| Formula | Symmetry | Case | measured | Functional | Remark | Calculated bandgap energy [eV] |
|---|---|---|---|---|---|---|
| Lu2Pd5B4 | Fmmm | - | - | HSEsol+SOC | - | 0.00 |
| CH4 | I-43m | at 1 GPa | - | mBEEF | - | 9.09 |
| Zr3AlN | Cmcm | +3% uniaxial strain along [010], other dimensions held | - | DFT (LDA) | - | 0.00 |
| Cu3ClI2 | Imm2 | - | - | evGW@r2SCAN | - | 2.57 |
| Mn5Fe | Cm | +1.6% biaxial strain in the (100) plane, other dimensions held | - | HSEsol | - | 0.00 |
| FeB (iron monoboride) | P-6m2 | +0.75% uniaxial strain along [1-100] | unstrained FeB (Pnma): band gap = 0 eV (a metal, no gap) | hybrid DFT (HSE06) | - | 0.00 |
| BaAl2HfO6 | R32 | - | - | hybrid DFT (HSE06) | - | 4.79 |
| YCuGeS3 | P2_1/m | on the lattice of YCuSnS3 | - | DFT-PBEsol | - | 0.97 |
| Cu2CdSnSe3Te | Amm2 | - | - | hybrid DFT (HSE06) | - | 0.37 |
| Ba2Ag2Pd2Sb3 | I-4m2 | - | - | DFT-PBEsol | - | 0.00 |
| GaAl5P5N | P3m1 | - | - | revM06 | - | 2.79 |
| C4H9PO4Se | Pc | at 2 GPa | - | DD-r2SCANH | - | 6.52 |
| MgNi2O5 | Cmcm | spins ferromagnetic | - | vdW-DF | - | 0.00 |
| Fr3RbCu4 | Pmmm | - | - | vdW-DF2 | doubtful: so small a gap may close between the k-points | 0.08 |
| UPt2In | I4/mmm | +3% biaxial strain in the (001) plane, other dimensions held | - | HISS | - | 0.00 |
| FeCu | P4/mmm | - | - | PBEsol+DMFT | - | 0.00 |
| NbFeIrNi | Pmmm | - | - | TPSS | - | 0.00 |
| In2BiSe | R-3m | - | - | HSEsol | - | 0.00 |
| HfCuIr2Co2Al2 | P-4m2 | +3% biaxial strain in the (001) plane | - | BLYP | - | 0.00 |
| BeZrIrAl | F-43m | - | - | hybrid DFT (HSE06) | - | 0.85 |
| Cu2GeS2Te | Imm2 | - | - | DFT (r2SCAN) | - | 0.34 |
| Hf2Ge | I4/mcm | +1.5% uniaxial strain along [001], other dimensions held | unstrained Hf2Ge (I4/mcm): band gap = 0 eV (metallic, no gap) | HSE12s+SOC | - | 0.00 |
| Mg2Cd3ZnS6 | P2/m | - | - | mBJ | - | 1.61 |
| C28H32HgO9 | C2 | - | - | DFT (LDA) | - | 2.02 |